Calculated properties

P4 Sr3 (Fdd2, no. 43) (+1.5% strain applied along the [001] axis) was studied in PBEsol, where its V/N equals 25.4 A^3/atom. In the lab, unstrained P4 Sr3 (Fdd2) shows a volume of 25.90 Å³/atom (diffraction). NaLiNb2O6 (R3) was studied in MACE-MPA-0+D3(BJ) (machine-learned potential), where its V/N equals 11.6 A^3/atom. Nb1 O8 Ta1 W2 (Cmm2, no. 35) (under biaxial strain of -1% in the (010) plane) was studied in PET-OMat-S (machine-learned potential) (remark: doubtful: it relaxed to a cell whose proportions differ from the given one's by over 8%), where its V/N equals 12.4 A^3/atom. N3 Ti2 Zr1 (P-3m1, no. 164) (under biaxial strain of -3% in the (10-10) plane) was studied in PET-OMat-S (machine-learned potential), where its V/N equals 10.1 A^3/atom. Within LDA, Bi (Fm-3m, no. 225) is found to have a V/N of 30.6 A^3/atom. In experiments on Bi (R-3m), the volume is 35.38 Å³/atom (diffraction). Al3 N8 Sc5 (Pm, no. 6) (under biaxial strain of -0.8% in the (001) plane) was studied in PET-OMat-S (machine-learned potential), where its V/N equals 10.3 A^3/atom. Within GFN1-xTB (tight binding), O8 Ti3 Zr1 (C222, no. 21) (+3% strain applied along the [001] axis) is found to have a V/N of 10.9 A^3/atom. Within PBEsol, rutile-type RuO₂ (under biaxial strain of +1.2% in the (001) plane) is found to have a V/N of 10.4 A^3/atom. When unstrained RuO2 (P42/mnm) is measured, the volume is 10.46 Å³/atom (diffraction). thortveitite-type In₂Si₂O₇ was studied in PET-MAD-S 1.6 (machine-learned potential), where its V/N equals 12.0 A^3/atom. In experiments on In2Si2O7 (C2/m), the volume is 11.89 Å³/atom (300 K, diffraction). In1 Sb1 (P4/mmm, no. 123) was studied in LDA, where its V/N equals 26.2 A^3/atom. As measured, In1 Sb1 (F-43m) has a volume of 34.12 Å³/atom (diffraction). Within PET-OMat-S (machine-learned potential), Al1 Ir1 Mo2 (P4/mmm, no. 123) is found to have a V/N of 15.1 A^3/atom. Within PET-OMat-S (machine-learned potential), Cu1 Ni1 V1 (Imm2, no. 44) (+1.5% strain applied along the [001] axis) is found to have a V/N of 11.9 A^3/atom.